Computed values

ordered CdSn0.5Si0.5As2 (space group I-4), tantalum substituting for tin, 1 in 4 by DFT-HSE06 (remark: doubtful) → calculated largest gap near E_F 0.606 eV
ordered InP0.25As0.5Sb0.25 (space group I-42m), zinc substituting for indium, 1 in 16 by DFT-HSE06 → calculated largest gap near E_F 0.536 eV, calculated energy gap between occupied and unoccupied states 0.000 eV
AgAl3As2Te2 (space group P-4m2), cadmium substituting for silver, 1 in 4 by DFT-HSE06 → calculated largest gap near E_F 1.539 eV, calculated energy gap between occupied and unoccupied states 0.000 eV
Cs5CuO2Te (space group P4/mmm), cadmium substituting for copper, 1 in 4 by PBE0 → calculated largest gap near E_F 1.383 eV, highest spin moment of any atom 0.037 μ_B
ordered Si0.5Ge0.4Sn0.1 (space group C2), antimony substituting for tin, 25% Sb by DFT-HSE06 (remark: doubtful: the k-mesh, or the interpolation on it, may be too coarse) → calculated largest gap near E_F 0.874 eV
rhombohedral bismuth ferrite (space group R3c) by DFT-HSE06 → calculated largest gap near E_F 3.505 eV, calculated energy gap between occupied and unoccupied states 3.505 eV, highest spin moment of any atom 4.065 μ_B [observed: ordered moment 4.11 μB (rhombohedrally distorted perovskite, single crystal, for Fe)]
ordered In0.5Ga0.5Se0.125Te0.875 (space group Pm), neutral indium-on-gallium antisite defect (site 2 of 4), 32-atom cell by HSE06+D3(BJ) → calculated largest gap near E_F 0.972 eV, calculated energy gap between occupied and unoccupied states 0.972 eV
Cu2CdGeSe2Te2 (space group C2), Fe substituting for Ge, 1 in 4 by DFT-HSE06 → calculated largest gap near E_F 0.651 eV, calculated energy gap between occupied and unoccupied states 0.000 eV, net magnetic moment of the simulation cell (spin only) 4 μ_B, highest spin moment of any atom 3.703 μ_B
Rb2LiLuCl6 (space group Fm-3m), selenium substituting for chlorine, 8.33% Se by optB88-vdW (remark: doubtful) → calculated largest gap near E_F 3.470 eV, calculated energy gap between occupied and unoccupied states 0.000 eV
ordered CdS0.875Se0.125 (space group Pmm2), zinc substituting for cadmium (site 2 of 6), 1 in 16 by DFT-PBEsol → calculated largest gap near E_F 0.912 eV, calculated energy gap between occupied and unoccupied states 0.912 eV
calcium metavanadate (space group C2/m) by TPSSh → calculated largest gap near E_F 3.903 eV, calculated energy gap between occupied and unoccupied states 3.903 eV
CsRbAgSb (space group P21/m), neutral rubidium vacancy, 32-atom cell by DFT-HSE06 → calculated largest gap near E_F 1.523 eV, calculated energy gap between occupied and unoccupied states 0.000 eV, net magnetic moment of the simulation cell (spin only) 1 μ_B, highest spin moment of any atom 0.173 μ_B
Mg2Pb2SnS5 (space group R3m), neutral sulfur vacancy (site 5 of 5), 30-atom cell by HISS → calculated largest gap near E_F 0.887 eV, calculated energy gap between occupied and unoccupied states 0.887 eV
MgCdSTe (space group R3m) by DFT-HSE06 → calculated largest gap near E_F 1.211 eV, calculated energy gap between occupied and unoccupied states 1.211 eV
Cu2ZnGeS2Se2 (space group Fmm2), neutral Cu-on-S antisite, 40-atom cell by DD-RSH-CAM → calculated largest gap near E_F 0.670 eV, calculated energy gap between occupied and unoccupied states 0.670 eV, net magnetic moment of the simulation cell (spin only) 1 μ_B, highest spin moment of any atom 0.111 μ_B [observed: Cu2ZnGeS2Se2 (alloy, I-4): band gap 1.69 eV (film, external quantum efficiency edge)]
ordered In1.5Al0.5O3 (space group P-6m2), neutral oxygen vacancy (next to 4 In), 30-atom cell by GW (G0W0 from r2SCAN) → calculated largest gap near E_F 2.878 eV, calculated energy gap between occupied and unoccupied states 2.878 eV
BaCa2MgSi2O8 (space group P-3) by DFT-HSE06 → calculated largest gap near E_F 6.934 eV, calculated energy gap between occupied and unoccupied states 6.934 eV
ordered In0.5Al0.5N (space group P3m1) by GW (G0W0 from r2SCAN) → calculated largest gap near E_F 2.009 eV, calculated energy gap between occupied and unoccupied states 2.009 eV [observed: In0.5Al0.5N (alloy, wurtzite, P63mc): optical gap 2.56 eV (film, sputtered on sapphire, degenerate n-type 10^20-10^21 cm-3, Burstein-Moss shifted)]
indium sulfide (space group Cm), neutral sulfur vacancy (2-fold site), 35-atom cell by DFT-HSE06 → calculated largest gap near E_F 2.337 eV, calculated energy gap between occupied and unoccupied states 2.337 eV [observed: undoped In2S3 (β, I41/amd): band gap 2.0 eV]
ordered In0.25Ga0.5Al0.25Sb (space group I-4), boron substituting for aluminum, 1 in 4 by DFT-r2SCAN → calculated largest gap near E_F 0.408 eV, calculated energy gap between occupied and unoccupied states 0.408 eV
MgHgTe2 (space group C2/c), Al substituting for Mg, 12.5% Al by r2SCAN+SOC → calculated largest gap near E_F 0.917 eV, calculated energy gap between occupied and unoccupied states 0.000 eV
Cd3SnSe4 (space group I-42m) by RS-DDH → calculated largest gap near E_F 1.738 eV, calculated energy gap between occupied and unoccupied states 1.738 eV
LiMgFeO3 (space group C2), Co substituting for Fe, 1 in 8 by r2SCANh (remark: doubtful) → calculated largest gap near E_F 2.044 eV
Ga3Al3AsSb5 (space group P3m1) by DFT-HSE06 → calculated largest gap near E_F 0.884 eV, calculated energy gap between occupied and unoccupied states 0.884 eV